DFT results

* LiBaPdSi2 (P4/nmm): r2SCAN+rVV10 V/N 20.5 Å³/atom
* Li5Mn4O10 (P1): DFT (r2SCAN) V/N 8.7 Å³/atom
* K2Se9Ta3 (Cm), spin polarization neglected: DFT (r2SCAN) V/N 28.8 Å³/atom
* manganese dioxide (Pnma): r2SCAN+U V/N 9.4 Å³/atom [expt.: MnO2 (P42/mnm): volume 9.24 Å³/atom (diffraction)]
* zinc metaborate (P2_1/c): DFT (r2SCAN) V/N 8.4 Å³/atom
* ClOTm (P4/nmm): DFT (PBE) V/N 19.6 Å³/atom
* cesium tetraiodocadmate (I-42m): HSEsol V/N 49.1 Å³/atom [expt.: Cs2CdI4 (P21/m): volume 48.66 Å³/atom (295 K, diffraction)]
* Ba3P14 (Pm): r2SCAN+rVV10 V/N 26.6 Å³/atom [expt.: Ba3P14 (P21/c): volume 24.94 Å³/atom (diffraction)]
* Be6C2N (P-3m1): DFT (r2SCAN) V/N 6.8 Å³/atom
* K4Nb4O17V2 (Cm): DFT (r2SCAN) V/N 14.7 Å³/atom
* CoH3Th (Cmcm): DFT (PBEsol) V/N 10.1 Å³/atom
* N2NaNb (R-3m): DFT (r2SCAN) V/N 11.9 Å³/atom
* CdNa2Se2 (P-4m2): r2SCAN+rVV10 V/N 26.4 Å³/atom
* LiRhGeO4 (Imma): DFT (r2SCAN) V/N 10.4 Å³/atom
* lithium titanium silicate (P-1): DFT (r2SCAN) V/N 10.6 Å³/atom
* CuF4H2 (P2_1/c): r2SCAN+rVV10 V/N 9.1 Å³/atom